1. MnC4N6 in P42/mnm: HSEsol (remark: not the ground state) elastic constant C$_{13}$ 40.04 GPa, elastic constant C$_{33}$ 152.8 GPa, elastic constant C$_{44}$ 8.20 GPa, largest atomic spin magnetic moment 4.396 μ_B, Voigt-Reuss-Hill Poisson ratio ν$_{VRH}$ 0.378; vs observed: MnC4N6 (Pnnm): ordered moment 4.61 μB (for Mn, neutron powder diffraction)
2. monoclinic CaPdAs$_{2}$ in P2$_{1}$/m, No. 11, Ge at the As position (4-fold site), 1 in 16: r2SCAN unit-cell edge length a 4.257 Å, length of lattice vector b 4.668 Å, cell length c 8.632 Å, mean distance between the dopant and its 4 nearest neighbours 2.512 Å, change in average atomic volume -0.325 %